At the PBE0 level, Ba₂TiSnO₆ (barium titanium tin oxide) in No. 123 shows a computed band gap of 4.0 eV.
According to DFT (PBEsol), In₂GaB₂P₅ in No. 160 has a formation energy of 0.0 eV/atom.
According to PBE+D3(BJ), γ-GaSe ((0001)-plane biaxial strain: -0.75%) has a computed minimum direct energy gap of 0.969 eV. Measurements on unstrained GaSe (R3m) find a band gap of 2.0 eV.
At the r2SCAN meta-GGA level, ZrW₄N₅ (zirconium tungsten nitride) in No. 87 (constrained to the ZrTi₄N₅ lattice) shows an average nearest-neighbor distance of 2.073 angstrom and a ⟨d⟩ from the W site to its 6 NNs of 2.190 angstrom.
At the PBE+D3(BJ) level, ZB GaAs (under uniaxial strain of +2% in the [110] direction) shows an energy relative to the unstrained structure of 2.997 meV/atom and a σ (uniaxial, tension positive) of 2.085 GPa.
According to DFT (PBEsol), MgZn6O7 in R3m (+2% biaxial strain in the (0001) plane) has a hole conductivity effective mass (directional harmonic mean) of 0.502 m₀, an energy relative to the unstrained structure of 6.937 meV/atom and an average in-plane stress (tensile positive) of 4.822 GPa.
At the DFT-LDA level, K2TaNbO6 in R3m (remark: doubtful: it includes the strain energy of another functional's geometry) shows a formation energy of -3.1 eV/atom.
At the LAK level, MoO₂ (molybdenum oxide) in No. 225 (constrained to the RhO₂ lattice) shows a net spin moment of 0.7 μB/atom.
According to DFT (PBE), Hf₂ZrSiO₈ in No. 8 (5 GPa) (remark: doubtful) has a hole conductivity effective mass (directional harmonic mean) of 2.463 m₀.
According to HSE06 hybrid DFT, Tl₂Al₂SSe₃ in No. 156 has a computed band gap of 1.4 eV.
According to DFT-LDA, VWMo₂S₈ (vanadium tungsten molybdenum sulfide) in No. 187 has an electronic DOS in a window of about ±0.4 eV centered on the Fermi energy of 0.210 states/eV per atom and a maximum atom-resolved spin moment of 0.030 Bohr magnetons.
At the DFT (PBE) level, HfWN₂ (hafnium tungsten nitride) in No. 187 shows a formation energy of -0.8 eV/atom.
According to MACE-MPA-0 (machine-learned potential), TaNbSe₅ (tantalum niobium selenide) in No. 10 has a formation energy of -0.4 eV/atom.
At the PET-MAD-S 1.6 (machine-learned potential) level, rock-salt SnTe in Fm-3m (+2% biaxial strain in the (110) plane, other dimensions held) shows an energy relative to the unstrained structure of 6.810 meV/atom and an average in-plane stress (tensile positive) of 1.630 GPa.
According to r2SCAN+rVV10, HfWCSi in No. 160 has an electronic DOS in a window of about ±0.2 eV centered on the Fermi energy of 0.252 states/eV per atom and a ⟨vF⟩ of 3.686 10⁵ m/s.
At the RPBE level, CoFe in Pm-3m (+3% uniaxial strain along [111]) (remark: doubtful) shows a ⟨vF⟩ of 3.866 10⁵ m/s.
According to DFT (PBE), Nb₃Ni₂₀C₆ (niobium nickel carbide) in No. 225 has a net spin moment of 0.0 μB/atom.
According to r2SCAN meta-GGA, HfTi₂NiSi₄ (hafnium titanium nickel silicide) in No. 6 (remark: doubtful: it includes the strain energy of another functional's geometry) has a formation energy of -0.5 eV/atom.
According to MACE-MPA-0 (machine-learned potential), TiIr2Al3 in P-3m1 has a stiffness matrix element C44 of 51.97 GPa, a Poisson's ratio from the Hill-averaged bulk and shear moduli of 0.318, a longitudinal wave speed cL in a polycrystal of 4.874 km/s, a transverse elastic wave velocity in the polycrystal of 2.516 km/s and a Debye temperature ΘD from the average sound velocity of 340.1 K.
At the revPBE+D3(BJ) level, the La-Cu-Al compound La₂CuAl in No. 123 (remark: doubtful: it includes the strain energy of another functional's geometry) shows a formation energy of -0.1 eV/atom.
According to DFT-LDA, Al₄P₂AsSb in No. 8 has an atomic volume of 22 Å3/atom.
According to DFT (PBEsol), TiSi₂O₆ in No. 21 ((001)-plane biaxial strain: +1.5%) has an atomic volume of 16 Å3/atom.
According to DFT-LDA, Sn₄C₃Ge in No. 156 (remark: doubtful: it includes the strain energy of another functional's geometry) has a formation energy of 0.9 eV/atom.
At the MACE-MPA-0 (machine-learned potential) level, an ultrathin sheet of AgInI₂ (silver indium iodide) (uniaxially strained by +1.6% along a shortest lattice vector) shows an energy relative to the unstrained structure of 0.457 meV/atom and a uniaxial membrane stress (negative in compression) of 0.169 N/m.